Simulation summary

Formula & Symmetry & System & Method & Result & observed \\
\hline
orthorhombic CaHfO3 & Pnma & (101) surface & r2SCAN meta-GGA & surface energy γ 1.42 J/m² & - \\
AuCu3-type YbSn$_{3}$ & - & (110) slab & r2SCAN meta-GGA & surface energy γ 0.64 J/m² & - \\
Bi$_{4}$InSe$_{7}$ & R-3m & - & r2SCAN+rVV10 with the gap of HSE06, with independent particles & optical constant k of the film at 193 nm 1.59; n$_{film}$(193 nm) 0.87 & - \\
Zn$_{3}$InAlSe$_{6}$ & R3 & - & HSE06 hybrid DFT & computed direct band gap 2.35 eV; computed energy gap including spin-orbit interaction 2.26 eV & - \\
wurtzite silicon carbide & - & (10-10) slab & r2SCAN meta-GGA & surface energy γ 2.60 J/m² & SiC (hexagonal, P63mc): mean surface energy 3 J/m² \\
γ-zinc phosphate & P2$_{1}$/c & - & r2SCAN meta-GGA & shear modulus 30 GPa; Young modulus 80 GPa & - \\
BaZrN$_{2}$ & P4/nmm & - & PBEsol, with HSE06's band energies & hole momentum relaxation time 15 fs; μ$_{h}$ along c (tetragonal, trigonal or hexagonal) 11 cm²/(V s); hole mobility along the highest-mobility axis (full matrix elements) 52 cm²/(V s); thermopower magnitude at a hole density of 10¹⁸ cm⁻³ from the same model 440 μV/K; valence-band DOS mass m*$_{DOS}$ based on HSE06 band energies 0.91 m_0; in-plane (basal) mobility of electrons in a uniaxial crystal 140 cm²/(V s) & - \\
HgBeS$_{2}$ & I-42d & - & r2SCAN+rVV10 & net spin moment 0.00 Bohr magnetons per atom & - \\
ZrW$_{7}$ & Im-3m & - & r2SCAN meta-GGA & crystal density 17.44 g cm⁻³; energy above the lowest-energy combination of other phases 99 meV per atom; E$_{coh}$ per atom 7.63 eV/atom; density of states at the Fermi energy 0.36 per eV per atom & - \\
tetragonal barium molybdate & - & (112) slab & r2SCAN+U & surface energy γ 0.51 J/m² & - \\
MgCdGe$_{2}$P$_{4}$ & I-4 & (121) slab & r2SCAN+rVV10 & surface energy γ 0.99 J/m² & - \\
Bi2MgO5 & Pbca & (101) surface & r2SCAN meta-GGA & surface energy γ 0.82 J/m² & - \\
Cu$_{4}$Te$_{5}$S & Pmmn & - & r2SCAN meta-GGA & net spin moment 0.00 Bohr magnetons per atom & - \\
Cu$_{2}$Ga$_{2}$Se$_{3}$S & C2 & - & DD-r2SCANH with spin-orbit coupling & computed E$_{g}$ 1.46 eV & CuGaS0.5Se1.5 (alloy, I-42d): optical gap 1.67 eV (absorption) \\
Ga$_{4}$SnSb$_{2}$Te & I-4 & temperature: 300 & r2SCAN+rVV10 & c-axis κ$_{lat}$ at room temperature from first-principles Boltzmann transport (r²SCAN) 12.50 W/m·K & - \\
weberite-type calcium pyroantimonate & - & - & DD-r2SCANH with spin-orbit coupling & computed E$_{g}$ 5.13 eV & band gap 4.02 eV \\
GdNi & Cmcm & (010) slab & r2SCAN meta-GGA & surface energy γ 0.87 J/m² & - \\
LaY3S6 & P21/m & - & AMSET without the carriers' screening of phonons (r2SCAN's bands fitted to HSE06's, with spin-orbit coupling) & relative contribution of polar optical phonons to electron scattering in the pure crystal at 900 K 97 %; AMSET peak σS² along the most favourable axis divided by σS² along the least favourable axis at equal n-type doping and 900 K 16.2; n-type PF_max at 900 K (AMSET, best axis) 7.6 μW/(cm K²); AMSET n-type conductivity at 900 K for n = 10¹⁹ cm⁻³ 8 S/cm; electron mobility at n = 10¹⁹ cm⁻³ and 900 K (AMSET) 5 cm²/(V s) & - \\
AuAsO$_{4}$ & C2/c & - & DD-r2SCANH with spin-orbit coupling & smallest vertical gap relative to the band gap E$_{g}$, both from DD-r2SCANH 0.10 eV & - \\
Mg$_{3}$Mn$_{2}$Co$_{7}$ & R-3m & - & r2SCAN, with independent particles & optical constant k of the film at 365 nm 2.59; n$_{film}$(365 nm) 1.73 & - \\
Sc$_{4}$PtAl & F-43m & - & r2SCAN meta-GGA & crystal density 5.22 g cm⁻³; energy above the lowest-energy combination of other phases 10 meV per atom; E$_{coh}$ per atom 4.93 eV/atom; density of states at the Fermi energy 0.79 per eV per atom & - \\
Mn$_{2}$Ti$_{3}$O$_{8}$ & C2/m & - & r2SCAN+U & net spin moment 0.00 Bohr magnetons per atom & - \\
Ti4Ni3Ga & R-3m & - & r2SCAN meta-GGA & volume per atom 14.0 A^3/atom & - \\
Ca$_{3}$Al$_{2}$O$_{6}$ (tricalcium aluminate) & R3c & - & r2SCAN meta-GGA & volume per atom 13.5 A^3/atom & Ca3Al2O6 (Pm-3m): volume 13.43 Å³/atom (diffraction) \\